DFT results

vdW-DF3-opt1 gives Bi3SbSe2Te4 (R3m, #160) a harmonic average of the effective mass of holes over crystal directions of 0.280 m_0.

DFT-PBEsol gives rock-salt BaO (Fm-3m) (+1% biaxial strain in the (110) plane) a frequency of the lowest Γ-point optical mode (negative values denote imaginary frequencies) of 59.45 cm^-1.

r2SCAN+rVV10 gives 2H-molybdenum ditelluride (uniaxial [0001] strain of +2%) (remark: doubtful) a κL along the c axis at 300 K of 1.517 W m-1 K-1. Measurements on unstrained MoTe2 (P63/mmc) find a thermal conductivity of 2.5 W/(m K) (single crystal, along c, 300 K, TDTR).

DFT-r2SCAN predicts that Ga3Al3Ni2Ru4 (I4/mmm, #139) has a density of states N(E) averaged over approximately EF ± 0.4 eV of 0.547 states/eV per atom, a shear modulus (VRH average) of 103.6 GPa, an isotropic Young's modulus in the Voigt–Reuss–Hill (VRH) scheme of 265.6 GPa, a max. Γ phonon freq. (computed cell) of 328.7 cm^-1, an E_mix (ref. Ru2NiAl3 and Ru2NiGa3, both P4/mmm) of 0.147 meV/atom and a Poisson's ratio νH in the Hill approximation of 0.282.

BLYP predicts that Al5P3NSb (R3m, #160) has an average volume per atom of 21.1 Å3/atom.

DFT-HSE06 predicts that B2NP (P3m1, #156) has an E_form of -0.30 eV per atom.

DFT-PBEsol predicts that RbSeO4 (P-1, #2) (constrained to the KSeO4 lattice) (remark: without LO-TO splitting) has a highest optical phonon frequency at Γ of 947 cm^-1.

LAK gives Na2SeS (P6_3mc, #186) a calculated energy gap of 1.43 eV.